We ran SevenNet-l3i5 (machine-learned potential) on the (101) surface of Ca3Mg4 [I4/mmm] (11.1 Å film) and found that its surface energy is 0.45 J/m2.
When the (100) surface of AgCuIn2Se4 [I-42m] (11.8 Å film) is calculated with r2SCAN meta-GGA, the surface energy is 0.81 J/m2.
We ran PET-OMat-S (machine-learned potential) on Sc2PBi [P6_3/mmc] and found that its volume is 22.5 Å³/atom.
When Ca2Pt3CuAl4 [C222] is calculated with HSE06 hybrid DFT, the density of states within about 0.4 eV of the Fermi level is 0.377 states/eV per atom.
When the (100) surface of Li2MgTiO4 [I-4m2] (4.0 Å film) is calculated with r2SCAN+D3(BJ)-ATM, the computed smallest direct gap is 4.139 eV.
When neutral Xe at an interstitial site in MnCr2GeSe6 [R3] (30-atom cell) is calculated with r2SCAN meta-GGA, the density of states within about 0.4 eV of the Fermi level is 0.315 states/eV per atom, the spin polarisation near the Fermi level is 58.23 %, the net spin moment of the cell is 29.33 μB and the largest spin moment on one atom is 4.241 μB.
We ran r2SCAN meta-GGA on a Pd-for-Ni substitution in nickel trialuminide (NiAl3) [Pnma] (1 in 8) and found that its lattice constant a is 6.640 Å, its lattice constant b is 7.331 Å, its lattice constant c is 4.786 Å, its mean distance from the doped site to its 9 nearest neighbours is 2.553 Å and its change in volume per atom is 1.688 %.
When Ca4H2F2Br3Cl [Fmm2] is calculated with r2SCAN+D3(BJ), the bulk modulus is 31 GPa.
Experiment gives LuAgSn (P63mc) a = 4.635, c = 7.232 Å (Guinier X-ray powder diffraction). We ran r2SCAN meta-GGA on LuAgSn [P63mc] and found that its lattice constant a is 4.655 Å, its lattice constant c is 7.286 Å, its density is 9.755 g/cm³, its mean distance to the nearest neighbour is 2.852 Å and its shortest distance between two atoms is 2.786 Å.
We ran DFT (PBEsol) on Co substituting for Pt in PtNi5Ga2 [I4/mmm] (1 in 4) and found that its substitution energy is 0.56 eV.
As measured, Zr2Si (I4/mcm) has a volume of 19.39 Å³/atom (diffraction). When dizirconium silicide (Zr2Si) [I4/mcm] is calculated with PET-OMat-S (machine-learned potential), the volume is 19.5 Å³/atom.
We ran r2SCAN+rVV10 on a neutral F monovacancy (site 3 of 3) in Cs3YF6 [P-1] (30-atom cell) and found that its net spin moment of the cell is 1 μB.